## Ba2Cu4In3Ga (space group P-4m2)
PET-OMat-S (machine-learned potential) results
remark: without LO-TO splitting
highest Γ-point phonon frequency: 159 cm^-1

## Y3Pd2In7 (space group R-3m)
MACE-MPA-0 (machine-learned potential) results
remark: without LO-TO splitting
highest Γ-point phonon frequency: 211 cm^-1

## monoclinic MoIr₃Co₂ intermetallic (space group C2/m, #12)
MACE-MPA-0 (machine-learned potential) results
remark: without LO-TO splitting
highest Γ-point phonon frequency: 190 cm^-1

## tetragonal Mn₂GeSe₄ (space group I4̄2m, #121)
DFT-PBEsol results
remark: without LO-TO splitting
highest Γ-point phonon frequency: 256 cm^-1

## tetragonal HfZrSiO₆ (space group I4mm, #107)
MACE-MPA-0 (machine-learned potential) results
remark: without LO-TO splitting
highest Γ-point phonon frequency: 725 cm^-1

## rhombohedral PrMgPO (space group R3̄m, #166)
MACE-MPA-0 (machine-learned potential) results
remark: without LO-TO splitting
highest Γ-point phonon frequency: 411 cm^-1

## rhombohedral Rh₄As₄Te₃Se (space group R3, #146)
MACE-MPA-0 (machine-learned potential) results
remark: without LO-TO splitting
highest Γ-point phonon frequency: 226 cm^-1

## double perovskite barium manganese tungstate
DFT-PBEsol results
remark: not the ground state; without LO-TO splitting
highest Γ-point phonon frequency: 755 cm^-1
observed: highest zone-centre phonon 810 cm⁻¹ (powder, Raman)

## Sc2Co3Ga (space group R-3m)
MACE-MPA-0 (machine-learned potential) results
remark: without LO-TO splitting
highest Γ-point phonon frequency: 306 cm^-1

## tetragonal Ti₂TaMoNi₂ intermetallic (space group P4mm, #99)
EAM (force field) results
remark: doubtful: it relaxed to a cell whose proportions differ from the given one's by over 8%; without LO-TO splitting
highest Γ-point phonon frequency: 265 cm^-1

## TiWNiCu (space group Pm)
SevenNet-0 (machine-learned potential) results
remark: doubtful: it relaxed to a cell whose proportions differ from the given one's by over 8%; without LO-TO splitting
highest Γ-point phonon frequency: 266 cm^-1

## rhombohedral magnesium lithium germanide Mg₄Li₃Ge (space group R3̄m, #166)
PET-MAD-S 1.6 (machine-learned potential) results
remark: without LO-TO splitting
highest Γ-point phonon frequency: 368 cm^-1

## tetragonal Cu₂CaGeSe₄ (space group I4̄2m, #121)
PET-OMat-S (machine-learned potential) results
remark: without LO-TO splitting
highest Γ-point phonon frequency: 256 cm^-1

## tetragonal Pd₂CuGa intermetallic (space group P4/mmm, #123), -0.8% biaxial strain in the (001) plane
DFT-r2SCAN results
remark: without LO-TO splitting
highest Γ-point phonon frequency: 228 cm^-1

## NbMnNiAl (space group F-43m)
DFT-HSE06 results
remark: doubtful: a missing or small moment may come from starting with too little spin, or none; without LO-TO splitting
highest Γ-point phonon frequency: 322 cm^-1

## Fe4Co5 (space group I4/mmm)
DFT-PBEsol results
remark: without LO-TO splitting
highest Γ-point phonon frequency: 317 cm^-1